Calculated properties

We ran PBEsol on the (110) face of RuRhAl2 [Fm-3m] (8.4 Å thick) and found that its WF is 4.78 eV.
We ran r2SCAN on the (110) face of AgCu9 [Pmmm] (6.3 Å thick) (remark: doubtful) and found that its WF is 4.76 eV.
When the (10-10) face of BaLa2Se3 [P-3m1] (7.5 Å thick) is calculated with HSE06, the WF is 3.34 eV.
We ran SCAN+rVV10 on the (110) face of Mg2Rh3In [P4/mmm] (4.4 Å thick) and found that its WF is 4.26 eV.
We ran PBEsol on the (0001) face of Rh2In3 [P-3m1] (10.9 Å thick) and found that its WF is 4.38 eV.
When a (100) film of Au8Ag3 (about 13 Å thick ({510} on the underlying cubic axes), with Cu for the outermost Au) is calculated with WC, the WF is 4.57 eV.
When the (110) face of Ba9Ga4 [I4/m] (9.4 Å thick) is calculated with HSE06, the WF is 2.20 eV.
When the (010) face of SrAuIn [Pnma] (9.5 Å thick) is calculated with r2SCAN, the WF is 3.30 eV.
When the (10-11) face of WRh3 [P6_3/mmc] (9.6 Å thick) is calculated with HSE06, the WF is 4.61 eV.
We ran HSE06 on the (0001) face of Co [P6/mmm] (11.2 Å thick) (remark: doubtful: the run may have ended in a false, metastable or unconverged electronic or spin state) and found that its WF is 5.05 eV. In experiments on Co (hcp, P63/mmc), the work function is 5.1 eV ((0001) face, 300 K, photoemission).
We ran PBEsol on the (001) face of RuAl3 [P4_2/mnm] (9.8 Å thick) and found that its WF is 3.99 eV.
When the (100) surface of Fe2Ni [Pnma] (10.0 Å film) is calculated with BEEF-vdW, the WF is 4.25 eV.
We ran r2SCAN on a (001)-oriented film of Ta4NbC5 (thickness ~9 Å, Ti replacing the outermost Ta atoms) and found that its WF is 3.85 eV.
We ran HISS on the (100) face of ScCoC2 [P4/nmm] (11.6 Å thick) and found that its WF is 3.62 eV.
When the (10-11) surface of PdCu2Sn4 [R-3m] (7.3 Å film) is calculated with rMS-RPBEl, the WF is 4.10 eV.
When a (0001) film of Co3Pd (about 8 Å thick) is calculated with HSE06 (remark: doubtful), the WF is 4.28 eV.